When TiReSi (P-62m) is calculated with DFT-r2SCAN, the bulk modulus is 238 GPa.

When Mo2SeS3 (P3m1) is calculated with DFT-HSE06, the theoretical least direct gap is 1.62 eV and the theoretical band gap with spin-orbit coupling is 1.15 eV. In the lab, Mo2SeS3 (alloy, P63/mmc) shows an optical gap of 1.79 eV (1 layer, photoluminescence).

When a (331)-oriented UB12 surface (Fm-3m) is calculated with r²SCAN+rVV10, the surface energy is 3.6 J/m².

When CoBeSi2P4 (I-4) is calculated with DFT-r2SCAN, the energy of formation is -0.3 eV per atom.

When HfMnGe (Pnma) is calculated with DFT-r2SCAN, the shear modulus is 88 GPa and the Young's modulus is 216 GPa.

When Mg7RuBe8Si16P32 (P1) is calculated with DFT-r2SCAN, the largest atomic moment is 0.69 μB, the magnetisation is 0.00 T and the lead of parallel spins over the best other order is -3 meV per magnetic atom.

We ran r²SCAN+U on Sr8Y3Cu8Nb4O29(BO3) (P1) and found that its largest atomic moment is 0.60 μB, its magnetisation is 0.00 T and its lead of parallel spins over the best other order is -150 meV per magnetic atom.

We ran DFT-r2SCAN on ZrSnO4 (Cmmm) and found that its Fröhlich coupling α of the electrons is 1.51, its binding of the electrons' large polaron is 120.8 meV, its mass of the electrons' large polaron is 0.539 mₑ, its Fröhlich coupling α of the holes is 3.16, its binding of the holes' large polaron is 258.3 meV and its mass of the holes' large polaron is 3.499 mₑ.

We ran DFT-r2SCAN on the (1-11) surface of InGa31O48 (P1) and found that its surface energy is 1.4 J/m².

We ran DFT-r2SCAN on Ba4(CN2)N2 (Pnma) and found that its density is 5.18 g/cm³, its energy above competing phases is -3 meV/atom and its cohesive energy is 4.65 eV/atom.

We ran DFT-HSE06 on CuSbS3 (P21/c) and found that its net moment is 0.0 μB per atom.

We ran DFT-HSE06 on Ti2Sn3O10 (Cmm2) and found that its volume is 11 Å³ per atom.

We ran r²SCAN+rVV10 on MnGaGe (P4/nmm) and found that its elongation of the equilibrium shape is 1.08, its flatness of the equilibrium shape is 1, its mean surface energy of the equilibrium shape is 1.268 J/m², its formation energy of a 5 nm particle is 0.021 eV per atom and its sphericity of the equilibrium shape is 0.94.

When CdInSbTe (R3m) is calculated with DFT-r2SCAN, the electronic permittivity by r2SCAN is 11.25.

We ran DFT-r2SCAN on UMnZn2 (P21/m) and found that its shear modulus is 51 GPa and its Young's modulus is 131 GPa.

When MgCdSe2 (P-4m2) is calculated with r²SCAN+rVV10, the volume is 27 Å³ per atom.

We ran the study of a defect (r²SCAN, along one configuration coordinate) on platinum at the aluminum position in Al2CS (I-42d) and found that its width of the defect's emission band at half its height, at 300 K is 0.51 eV and its defect's Huang-Rhys factor is 4.7.

When ScAuZn (Cmcm) is calculated with DFT-r2SCAN, the energy of formation is -0.7 eV per atom.

We ran DFT-r2SCAN on the (110) surface of Co3CuAl4 (P4/mmm) and found that its surface energy is 2.1 J/m².

When CdZnTe2 (I-42d) is calculated with r²SCAN+rVV10, the volume is 31 Å³ per atom.

When MoS2 (P-6m2) is calculated with rev-vdW-DF2, the volume is 18 Å³ per atom. Experiment gives MoS2 (R3m) a volume of 17.61 Å³/atom (diffraction).

When Ag18ZnN6Se5O18 (P1) is calculated with DFT-r2SCAN (remark: the magnetic order is undecided), the net moment is 0.0 μB per atom.

When Hg3BeS4 (I-42m) is calculated with DFT-r2SCAN, the density is 6.84 g/cm³, the energy above competing phases is 50 meV/atom and the cohesive energy is 2.56 eV/atom.

We ran DFT-r2SCAN on monoclinic Cu6Sn5 and found that its energy of formation is 0.0 eV per atom. As measured, it has a formation enthalpy of -77.4 kJ/mol, or -0.07293 eV/atom (η', 298 K).